Compound & Symmetry & Case & Method & Cell volume per atom [Å3/atom] & observed \\
\hline
cubic SnPtGe & F-43m, cubic & - & DFT (PBEsol) & 20.3 & - \\
monoclinic KLiSnS$_2$ & C2/m, monoclinic & - & r2SCAN meta-GGA & 26.8 & - \\
triclinic Cu$_2$InAlTe$_2$Se$_2$ & P1, triclinic & - & r2SCAN meta-GGA & 25.8 & - \\
orthorhombic BaSe$_3$ & Aea2, orthorhombic & - & DFT (PBEsol) & 30.6 & BaSe3 (P-421m): volume = 28.15 Å³/atom (diffraction) \\
Nb4VGe & Amm2 & - & HSE06 hybrid DFT & 16.5 & - \\
orthorhombic In$_2$Ga$_4$PAs$_5$ & Pmm2, orthorhombic & -3.6% axial strain in the [001] direction & HSE06 hybrid DFT & 23.9 & - \\
orthorhombic Ca$_2$MgTe$_2$S & Immm, orthorhombic & - & WC & 27.0 & - \\
monoclinic BeCdHgS$_3$ & Cm, monoclinic & - & HSE06 hybrid DFT & 21.7 & - \\
trigonal Be$_3$ZnS$_3$Se & P3m1, trigonal & - & DFT (PBEsol) & 16.1 & - \\
monoclinic In$_4$Al$_2$NP$_5$ & Pm, monoclinic & - & r2SCAN meta-GGA & 22.1 & - \\
Ag2CdGeTe2Se2 & C2 & - & DFT (PBEsol) & 28.3 & - \\
rhombohedral GeSiC$_2$ & R3m, rhombohedral & at p = 5 GPa & r2SCAN meta-GGA & 11.3 & - \\
tetragonal NbRhAg$_2$ & P4/mmm, tetragonal & - & DFT-LDA & 15.6 & - \\
monoclinic TiMoSi$_4$ & C2/m, monoclinic & - & r2SCAN meta-GGA & 13.7 & - \\
SnSi & F-43m & - & r2SCAN meta-GGA & 27.2 & - \\
1:2 ordered perovskite Ba$_3$CaTa$_2$O$_9$ & - & - & GAM & 15.3 & - \\